According to rigid-ion Morse (force field), barium zincate (BaZnO$_2$) (space group P3$_1$21, #152) (-2.4% isotropic strain within the (10-10) plane) has a V/N of 16.7 A^3/atom. Measurements on unstrained BaZnO2 (P3121) find a volume of 17.00 Å³/atom (diffraction).

At the PET-MAD-S 1.6+D3(BJ) (machine-learned potential) level, Hf$_2$ZrSn$_2$Se$_{10}$ (space group P-3m1, #164) (-2% isotropic strain within the (0001) plane) shows a V/N of 25.0 A^3/atom.

According to GW (G0W0 from HSE06), stannite Cu$_2$HgSnS$_4$ (at a pressure of 6 GPa) has a calculated E$_{gap}$ of 0.55 eV. In the lab, Cu2HgSnS4 (I-42m) at ambient pressure shows an optical gap of 0.9 eV (at an unstated temperature).

According to MACE-MPA-0 (machine-learned potential), MnNi5Ga4 (space group P4/mmm) has an incompressibility of 151 GPa.

According to PBEsol+D3(BJ), sodium hydride (NaH) (space group P6$_3$/mmc, #194) has a V/N of 15.3 A^3/atom. When NaH (Fm-3m) is measured, the volume is 14.53 Å³/atom (diffraction).

At the DFT-PBEsol level, ScPt2Al (space group Fm-3m) shows a V/N of 15.8 A^3/atom.

According to rVV10, gamma-nitrogen (N) (at a pressure of 4 GPa) has a m$_h$* (harmonic average over directions) of 3.397 m₀.

At the DFT (LDA) level, HfZrTiN$_3$ (space group P2$_1$/m, #11) shows a density of states N(E) averaged over approximately E$_F$ ± 0.4 eV of 0.354 states/eV per atom.